crystal  symmetry  case  theory  remark  result  expt.
thortveitite-type Cd2As2O7  C2/m  -  r2SCAN meta-GGA  -  hole mass (harmonic mean over directions) 1.586 m_e  -
Ca3SnTi2O9  Cmmm  -  GGA-PBEsol  -  energy of formation -2.85 eV per atom  -
ordered RbIn0.5Al0.5Se2  I-42m  -  DFT-LDA  -  energy of formation -1.02 eV per atom  -
ordered Cr2Ga0.5Al0.5C  P-6m2  -0.5% (0001) biaxial strain  PET-MAD-S 1.6 (machine-learned potential)  -  volume 10.8 Å³ per atom  -
ordered PbS0.5Se0.5  Pmmn  -  GGA-PBEsol  doubtful  hole mass (harmonic mean over directions) 0.113 m_e  -
In2Ga5As7  R3m  +2% (0001) biaxial strain  GFN1-xTB (tight binding)  -  energy relative to the unstrained cell 6.289 meV/atom; mean in-plane stress, positive in tension 2.022 GPa  -
SrSO3  P21/m  -  GGA-PBEsol  -  energy of formation -2.31 eV per atom  SrSO3 (phase not stated): formation enthalpy = -1177 kJ/mol (298 K)
ordered W0.5Mo0.5Ge0.5Si1.5  Pm  -  PET-MAD-S 1.6 (machine-learned potential)  -  volume 13.7 Å³ per atom  -
BaAuInAs2  P3m1  ε_[0001] = +3%, uniaxial  GGA-PBEsol  -  lattice constant a 4.430 Å; lattice constant c 8.130 Å; density 7.197 g/cm³; mean distance to the nearest neighbour 2.778 Å; shortest distance from As to its first shell of neighbours 2.558 Å; longest distance from As to its first shell of neighbours 2.764 Å  -
Ga5N2As3  Imm2  -  r2SCAN meta-GGA  -  volume 17.6 Å³ per atom  -
YInN2  R-3m  -  GGA-PBE  -  lowest optical phonon at the zone centre (negative if imaginary) 102.7 cm⁻¹  -
PdPtSn8  C222  +3% [100] uniaxial strain, lateral dimensions fixed  GGA-PBE  -  energy relative to the unstrained cell 7.074 meV/atom; uniaxial stress, positive in tension 2.709 GPa  -
ScYAl2O6  R3  -  MACE-MPA-0 (machine-learned potential)  -  shear modulus (Hill average) 80.70 GPa; Young's modulus (Hill average) 210.2 GPa; elastic constant C11 314.2 GPa; elastic constant C12 148.8 GPa; elastic constant C13 96.05 GPa; elastic constant C33 294.5 GPa  -
CsNaPb2Cl6  P4/mmm  -  PET-OMat-S+D3(BJ) (machine-learned potential)  -  energy of formation -1.61 eV per atom  -
ordered Zr0.5Ti0.5Si2  Pmmn  +3% (010) biaxial strain  SevenNet-0 (machine-learned potential)  -  energy relative to the unstrained cell 12.71 meV/atom; mean in-plane stress, positive in tension 4.290 GPa  -
Zr2W2C3  R3m  +1% (0001) biaxial strain, out-of-plane dimension fixed  DFT-LDA  -  density of states within about 0.2 eV of the Fermi level 0.465 states/eV per atom  -
ZrMoSe2Te2  Pm  -  PBE+D3(BJ)  -  calculated band gap 0.00 eV  -
TiFeH2  Cmmm  P2/m before relaxation  GGA-PBE  not the ground state  volume 7.5 Å³ per atom  TiFeH2 (P2/m): volume = 7.78 Å³/atom (diffraction)
TiVMoN3  P3m1  -  PET-OMAD-S (machine-learned potential)  -  bulk modulus 299 GPa  -
RuOCl2  -  freestanding sheet, in-plane strain: +1%, biaxial  PET-MAD-S 1.6 (machine-learned potential)  -  energy relative to the unstrained cell 3.160 meV/atom; mean in-plane stress, positive in tension 1.538 N/m  -
MgGeO2  P4mm  external pressure of 1 GPa  r2SCAN+rVV10  -  mean electron mass 0.46 electron masses  -
zinc-blende FeN  -  -  optB88-vdW  -  volume 9.5 Å³ per atom  volume = 9.99 Å³/atom (diffraction)
ordered In0.5Ga0.25Al0.25Sb  P3m1  -  MACE-MPA-0 (machine-learned potential)  -  volume 32.8 Å³ per atom  -
MoCoSi4  R-3m  at 1.5 GPa  GGA-PBEsol  -  density of states within about 0.2 eV of the Fermi level 0.412 states/eV per atom  -